Crystal  Symmetry  System  Functional  Result  experimental value
B3NPAs  Cm  -  MACE-MPA-0 (machine-learned potential)  lowest optical phonon at the zone centre (negative if imaginary) 136.8 cm⁻¹  -
GeSe  -  sheet  PBEsol  lowest optical phonon at the zone centre (negative if imaginary) 70.64 cm⁻¹  -
NaYAsBr  R3m  +1% (0001) biaxial strain  PET-OMAD-S (machine-learned potential)  lowest optical phonon at the zone centre (negative if imaginary) 73.36 cm⁻¹  -
CTa2  P-3m1  in the CV2 lattice  PBEsol  lowest optical phonon at the zone centre (negative if imaginary) 175.3 cm⁻¹  -
LaZnPO  P4/nmm  +1% (100) biaxial strain  PBE  lowest optical phonon at the zone centre (negative if imaginary) 52.64 cm⁻¹  -
B1 LiCl  -  under uniaxial strain of +1.6% in the [001] direction  PBEsol  lowest optical phonon at the zone centre (negative if imaginary) 170.2 cm⁻¹; mean electronic relative permittivity 3.070; long-wavelength refractive index (mean over directions) 1.752; birefringence (extraordinary less ordinary index) 0.003  unstrained LiCl (Fm-3m): electronic permittivity 2.68; unstrained LiCl (NaCl type, Fm-3m): refractive index 1.662 (at 589 nm, 291 K)
CaAuNiP2  I-4m2  -  BLYP  lowest optical phonon at the zone centre (negative if imaginary) -43.30 cm⁻¹  -
Ti2TaVSi8  C222  -  PET-MAD-S 1.6 (machine-learned potential)  lowest optical phonon at the zone centre (negative if imaginary) 167.5 cm⁻¹  -
CsNbO3  Amm2  -  MACE-MPA-0 (machine-learned potential)  lowest optical phonon at the zone centre (negative if imaginary) 66.36 cm⁻¹  -
YCd3  Fm-3m  at p = 2 GPa  r2SCAN  lowest optical phonon at the zone centre (negative if imaginary) 103.3 cm⁻¹  -
β-PtO2  -  +1.2% (001) biaxial strain  r2SCAN  lowest optical phonon at the zone centre (negative if imaginary) 172.7 cm⁻¹  -
PdCuSn8  C222  -  PBE  lowest optical phonon at the zone centre (negative if imaginary) 35.65 cm⁻¹  -
YSiGeNbO8  I-4m2  -  MACE-MPA-0 (machine-learned potential)  lowest optical phonon at the zone centre (negative if imaginary) 114.1 cm⁻¹  -
GdInO3  C2/m  -  SevenNet-l3i5 (machine-learned potential)  lowest optical phonon at the zone centre (negative if imaginary) 55.72 cm⁻¹  -
Ga2AlSb3  Imm2  at p = 6 GPa  PBE  lowest optical phonon at the zone centre (negative if imaginary) 49.55 cm⁻¹  -
LiSrGaP2  I-4m2  -2% uniaxial strain along [110]  SevenNet-l3i5 (machine-learned potential)  lowest optical phonon at the zone centre (negative if imaginary) 39.66 cm⁻¹  -
ordered Mg0.5Zn0.5O  R3m  -0.8% (0001) biaxial strain  PBE  lowest optical phonon at the zone centre (negative if imaginary) 116.3 cm⁻¹; mean electronic relative permittivity 3.804  -
wurtzite CdTe  P63mc  -  PET-OMAD-S+D3(BJ) (machine-learned potential)  lowest optical phonon at the zone centre (negative if imaginary) 24.05 cm⁻¹  -
Ba2SrHf3O9  P4mm  in the Ba2SrTi3O9 lattice  SevenNet-0 (machine-learned potential)  lowest optical phonon at the zone centre (negative if imaginary) 70.69 cm⁻¹  -
BaS  P63/mmc  started as wurtzite  LDA  lowest optical phonon at the zone centre (negative if imaginary) 60.91 cm⁻¹; mean electronic relative permittivity 4.075; long-wavelength refractive index (mean over directions) 2.019; birefringence (extraordinary less ordinary index) 0.128  BaS (Fm-3m): refractive index 2.155 (at 589 nm); BaS (rock-salt, Fm-3m): electronic permittivity 4.64
InGa2As2Sb  Imm2  +2% equibiaxial strain in (001), other strain components zero  PBEsol  lowest optical phonon at the zone centre (negative if imaginary) 48.01 cm⁻¹  -
wurtzite CuCl  -  uniaxial strain ∥ [1-100]: +2%, transverse dimensions constant  PET-OMat-S+D3(BJ) (machine-learned potential)  lowest optical phonon at the zone centre (negative if imaginary) 31.38 cm⁻¹  -
NbSi3C4  P3m1  -  r2SCAN  lowest optical phonon at the zone centre (negative if imaginary) 80.73 cm⁻¹  -
ordered GaP0.5As0.5  R3m  in the In2PAs lattice  PBEsol  lowest optical phonon at the zone centre (negative if imaginary) 74.17 cm⁻¹  -
TiS2  -  sheet  GFN1-xTB (tight binding)  lowest optical phonon at the zone centre (negative if imaginary) 196.6 cm⁻¹  -
NaTl-type LiCd  -  -  MACE-MPA-0 (machine-learned potential)  lowest optical phonon at the zone centre (negative if imaginary) 106.9 cm⁻¹  -
K4ZnP2  R-3m  -  SevenNet-l3i5 (machine-learned potential)  lowest optical phonon at the zone centre (negative if imaginary) 53.45 cm⁻¹  -
RuSi2  Fm-3m  -  PBE  lowest optical phonon at the zone centre (negative if imaginary) 248.1 cm⁻¹  -
AlBN2  R3m  -0.5% biaxial strain in the (0001) plane  PBE  lowest optical phonon at the zone centre (negative if imaginary) 304.5 cm⁻¹  -
Y3AlO6  R3  -  SevenNet-l3i5+D3(BJ) (machine-learned potential)  lowest optical phonon at the zone centre (negative if imaginary) 154.9 cm⁻¹  -
ordered Sn0.5Si0.5O2  I41md  -  MACE-MPA-0 (machine-learned potential)  lowest optical phonon at the zone centre (negative if imaginary) -69.41 cm⁻¹  -
WPtGe  P-62m  -  SevenNet-0 (machine-learned potential)  lowest optical phonon at the zone centre (negative if imaginary) -116.3 cm⁻¹  -